Simulation summary

Crystal	Space group	System	experiment	Method	Remark	Result
SrLaPSe	R3m	-	-	LAK	-	electron effective mass 0.43 mₑ
strontium metaniobate	P-31m, No. 162	biaxial ε∥ = -2.4%, (0001) plane	-	vdW-DF2	doubtful	harmonic average of the effective mass of holes over crystal directions 3.863 mₑ
AlIrRhZn	F-43m, No. 216	-	-	PET-OMAD-S (machine-learned potential)	-	V/N 13.2 A^3/atom
Cu3Au-type Ir3Nb	-	-	volume 14.75 Å³/atom (diffraction)	GGA-PBEsol	-	V/N 14.6 A^3/atom
C4H4AlI3N2	P-1, No. 2	-	-	r2SCAN+rVV10	-	formation enthalpy -0.34 eV atom⁻¹
Hf2NbS8Zr	P3m1, No. 156	pressurized to 4 GPa	-	r2SCAN+D3(BJ)	-	(V − V0)/V0 -7.932 %
Cl2CsHgNO3	P63/mmc, No. 194	biaxial ε∥ = -0.5%, (10-10) plane	-	MACE-MPA-0 (machine-learned potential)	-	V/N 23.3 A^3/atom
Hg3MgS4	Amm2	-	-	PET-OMAD-S (machine-learned potential)	without LO-TO splitting	top zone-centre optical mode 331 cm-1
CaMgTi4O10	Amm2	+1% uniaxial strain along [001], other dimensions held	-	BLYP	-	calculated electronic band gap 2.89 eV
Ag2GeHgOSTe2	P1, No. 1	biaxial ε∥ = +0.5%, (001) plane	-	optPBE-vdW	-	V/N 25.2 A^3/atom
ordered In0.75Al0.25P0.75As0.25	Amm2, No. 38	-	-	sX-LDA	-	calculated electronic band gap 0.99 eV
Rh2TaV5	P-4m2, No. 115	biaxial ε∥ = -1%, (001) plane	-	r²SCAN	-	lattice parameter a 4.759 Å; unit-cell edge length c 4.902 Å; density 9.594 g/cm^3; average nearest-neighbor distance 2.464 Å; minimum distance from Rh to its nearest neighbors 2.659 Å; maximum first-shell Rh–neighbour separation r_max 2.766 Å
Al3CuPt	I4mm, No. 107	-	-	PET-OMat-S (machine-learned potential)	-	formation enthalpy -0.45 eV atom⁻¹
Hf3PtS2Se6	P2/m, No. 10	-	-	PET-OMat-S+D3(BJ) (machine-learned potential)	-	V/N 22.8 A^3/atom
CS14	R-3m, No. 166	-	-	r2SCAN-L	-	calculated Eg (direct) 2.801 eV
As2CuHgLu	P3m1, No. 156	-	-	r²SCAN	-	formation enthalpy -0.56 eV atom⁻¹
CoCuFeNi	Pmm2, No. 25	biaxial ε∥ = +3%, (001) plane	-	r²SCAN	-	magnetic moment per atom 1.33 μB/atom
titanite-type CaGe2O5	C2/c, No. 15	+5.4% shear deformation between [100] and [010]	-	HSE	-	average nearest-neighbor distance 1.835 Å; minimum distance from Ca to its nearest neighbors 2.287 Å; maximum first-shell Ca–neighbour separation r_max 2.559 Å
GaIr2Zn	Fm-3m, No. 225	-	-	TM	-	formation enthalpy -0.40 eV atom⁻¹
Bi3SbSeTe5	R3m	+2% biaxial strain in the (0001) plane	-	HSE06+D3	-	lattice parameter a 4.391 Å; unit-cell edge length c 60.17 Å; density 7.268 g/cm^3; average nearest-neighbor distance 3.041 Å; minimum distance from Te to its nearest neighbors 3.011 Å; maximum first-shell Te–neighbour separation r_max 3.261 Å
Co2PdFe4	I4mm	+1.6% biaxial strain in the (110) plane	-	HSE	-	N(E) within ~0.2 eV of EF 0.303 states/eV per atom; spin polarization around the Fermi energy -31.21 %; maximum site-projected spin moment 3.342 μ_B
divanadium pentoxide	C2/c, No. 15	in the unit cell of Ta2O5	-	WC	-	harmonic average of the effective mass of holes over crystal directions 2.036 mₑ
Ni3PdSn3	Cm, No. 8	-	-	r2SCAN+rVV10	-	N(E) within ~0.2 eV of EF 0.577 states/eV per atom
GeSi4C4Sn	I-4	-	-	PET-OMat-S (machine-learned potential)	-	V/N 13.4 A^3/atom